Simulation summary

DFT (PBE) run on EuSiF₆ (space group R-3, rhombohedral) finished: atomic volume = 17.0 Å³/atom
r2SCAN meta-GGA run on Zn₅Rh₂Sc (space group R-3m, rhombohedral) finished: atomic volume = 14.6 Å³/atom
r²SCAN+rVV10 run on CrSeCl (space group P-3m1) finished: atomic volume = 21.2 Å³/atom
r²SCAN+rVV10 run on SnAs2Te4 (space group R3m) finished: atomic volume = 29.3 Å³/atom
r²SCAN+rVV10 run on AlCrO2(OH)2 (space group P3m1) finished: atomic volume = 8.2 Å³/atom
r2SCAN meta-GGA run on Pt₂NiY (space group P6₃/mmc, hexagonal) finished: atomic volume = 18.1 Å³/atom
r²SCAN+rVV10 run on Ba₂As (space group R-3m, rhombohedral) finished: atomic volume = 52.5 Å³/atom; vs experiment: Ba2As (I4/mmm): volume 38.07 Å³/atom (diffraction)
r2SCAN meta-GGA run on Pd₂NpGe₂ (space group I4/mmm, tetragonal), ISPIN = 1 finished: atomic volume = 18.1 Å³/atom
DFT (PBE) run on ScZrCoCu (space group F-43m) finished: atomic volume = 16.5 Å³/atom
r²SCAN+U run on TiLiF₃ (space group Fddd, orthorhombic) finished: atomic volume = 12.3 Å³/atom
DFT (PBE) run on GaPtSi (space group F-43m, cubic) finished: atomic volume = 17.2 Å³/atom
r²SCAN+U run on Pt₂CoNiO₆ (space group R3, rhombohedral) finished: atomic volume = 10.7 Å³/atom